| Formula | Symmetry | Case | Method | Calculated band gap [eV] | lab value |
|---|---|---|---|---|---|
| Ag2GaBSSe3 | P1 | -1% biaxial strain in the (001) plane | HSE06 hybrid DFT | 2.18 | - |
| C3MoNbTa2 | No. 160 | - | SG4 | 0.00 | - |
| BiS3Sb | No. 31 | - | r²SCAN+D3(BJ) | 1.41 | - |
| LiNaO4Te | No. 82 | +1.6% uniaxial strain parallel to [110] | HSE06 hybrid DFT | 4.82 | - |
| YScCu2 | Fm-3m | - | HSE06 hybrid DFT | 0.00 | - |
| B3 beryllium monosulfide | - | - | DD-r²SCANH | 4.77 | band gap = 5.5 eV |
| Au2BaGa2Sc | No. 164 | - | HSE06 hybrid DFT | 0.00 | - |
| GeLi2S4Sn | No. 121 | - | HSE06 hybrid DFT | 2.27 | - |
| BaSrZrPdO6 | F-43m | - | LC-ωPBE | 8.60 | - |
| Mo2Se2Te4W | No. 187 | - | mBEEF | 0.54 | - |
| CdGeK2S4 | No. 5 | - | WC | 2.26 | - |
| NaLiSn2Cl6 | R3 | - | HISS+SOC | 4.95 | - |
| AuPdZn | No. 8 | -2.25% biaxial (001) strain at constant perpendicular cell length | HSE06 hybrid DFT | 0.00 | - |
| zirconium disulphide | No. 166 | +1% isotropic strain within the (0001) plane | LDA (VWN) | 0.86 | unstrained ZrS2 (phase not stated): band gap = 1.68 eV (single crystal, 298 K, indirect, E perpendicular to c, optical transmission) |
| Zr2Ru3PtSi3 | Amm2 | - | MS-PBEl | 0.00 | - |
| Ca2FeO3 | No. 164 | - | ωB97X | 8.63 | - |
| GeSi3C3Sn | Cm | +1% biaxial strain in the (010) plane | GGA-PBEsol | 0.00 | - |
| Al2MgO6Ti | No. 146 | -3.6% uniaxial deformation along [0001], cell otherwise fixed | GW (G₀W₀@HSE06) | 6.37 | - |
| SSc3Se2 | No. 71 | +2% uniaxial deformation along [001], cell otherwise fixed | HSE06 hybrid DFT | 0.00 | - |
| BiLi2SbTe4 | No. 10 | - | r2SCAN meta-GGA | 1.13 | - |
| O9W2Y2 | No. 2 | - | r²SCANh | 4.22 | - |
| BiO2 | C2/c | +3% uniaxial strain along [001], other dimensions held | HSE06 hybrid DFT | 2.16 | unstrained BiO2 (C2/c): optical gap = 2.0 eV (at an unstated temperature) |
| P2Se | P21/m | - | HSE06+D3(BJ) | 0.62 | - |
| AsGa2InN2 | No. 156 | - | HISS | 0.00 | - |
| MnO2Pd | No. 166 | - | LAK | 0.00 | - |
| As4Br4S3Se | No. 8 | - | HSE03 | 1.87 | - |
| BiO4Sc | No. 65 | - | DSH | 2.60 | - |
| pentacopper silicide | No. 189 | -3% uniaxial strain parallel to [11-20] | HISS | 0.00 | - |
| CuAlTe2 | I-42d | -2.4% biaxial strain in the (001) plane, other dimensions held | GLLB-SC | 2.75 | unstrained CuAlTe2 (chalcopyrite, I-42d): band gap = 2.06 eV (300 K) |
| AlCu2Pt | No. 25 | - | optB88-vdW | 0.00 | - |
| AsSc2Se | No. 194 | lattice parameters set to Sc2AsTe values | SCAN | 0.00 | - |
| AuCuRhSc | No. 47 | - | GGA-PBEsol | 0.00 | - |